With r2SCAN, we obtain for TaNSe (space group C2/m) an effective mass of electrons of 0.80 m_e. With PBE, we obtain for Zr3Sn3N8 (space group R3) a mean atomic volume of 15.9 Å3/atom. With PBEsol, we obtain for YScIn2N4 (space group Pmmm) a G_H of 113.3 GPa, an isotropic Young's modulus in the Voigt–Reuss–Hill (VRH) scheme of 279.3 GPa, a Voigt-Reuss-Hill Poisson ratio ν_VRH of 0.233, a v_L (polycrystal) of 6.893 km/s, a v_t (polycrystal) of 4.068 km/s and a Debye temperature from elastic wave velocities of 574.9 K. Calculations on Hf3CrC2N2 (space group P4mm) (-1% equibiaxial strain in (001)) with PBE yield a mean atomic volume of 11.4 Å3/atom. With HSE06@PBE, we obtain for Sn3GeO8 (space group C2/m) (-1.5% equibiaxial strain in (001)) a theoretical electronic band gap of 2.91 eV. Calculations on Ba2ZrTiO6 (space group P4/mmm) (+1% biaxial strain in the (001) plane) with rigid-ion Morse (force field) yield a strain energy per atom of 2.774 meV per atom and an average in-plane stress (σ_xx + σ_yy)/2 (tensile > 0) of 3.165 GPa. As measured, WP (Pnma) at ambient pressure has a volume of 14.39 Å³/atom (diffraction). Calculations on MnP-type WP (space group Pnma) (at 3 GPa) with PET-MAD-S 1.6 (machine-learned potential) yield a mean atomic volume of 14.3 Å3/atom. Calculations on Ca2CoAg (space group P4/mmm) (+1% equibiaxial strain in (001)) with PBEsol yield a lattice parameter along the a axis of 3.475 Å, a lattice parameter c of 7.117 Å, a calculated density of 4.771 g cm⁻³, a nearest-neighbor distance averaged over all atoms of 2.987 Å, a minimum first-shell distance around Ag of 3.136 Å and a maximum distance from Ag to its first-shell neighbors of 3.558 Å. With SevenNet-0 (machine-learned potential), we obtain for Sr2HfRuO6 (space group P4/mmm) a c44 of 59.15 GPa, a Voigt-Reuss-Hill Poisson ratio ν_VRH of 0.305, a v_L (polycrystal) of 6.075 km/s, a v_t (polycrystal) of 3.219 km/s and a Debye temperature from elastic wave velocities of 450.6 K. Calculations on a 2D sheet of CrOBr with WC yield a VBM depth below vacuum of 5.16 eV. With PBEsol, we obtain for 4H-Cu (space group P63/mmc) (uniaxially strained by +1.5% along [11-20], zero transverse strain) (remark: without LO-TO splitting) a highest optical phonon frequency at Γ of 274 1/cm. In the lab, unstrained FeNi3 (Pm-3m) shows a volume of 11.14 Å³/atom (diffraction). Calculations on L12 FeNi3 (under uniaxial strain of +1% in the [111] direction) with PBEsol yield a mean atomic volume of 10.7 Å3/atom. When LaMn2Si2 (I4/mmm) is measured, the volume is 17.96 Å³/atom (diffraction). Calculations on LaMn2Si2 (space group I4/mmm) with MACE-MPA-0 (machine-learned potential) yield a mean atomic volume of 17.4 Å3/atom. When GeO2 (P42/mnm) is measured, the optical gap is 5.35 eV (rutile, direct-allowed transition). Calculations on tetragonal GeO2 with HSE06 yield a theoretical electronic band gap of 3.09 eV. With PBEsol, we obtain for Ca4SnAs (space group I4mm) a formation energy of -0.73 eV/atom. Calculations on ZrI4 (space group P2/c) (+2.4% uniaxial strain along [100]) with LDA yield a mean atomic volume of 38.6 Å3/atom.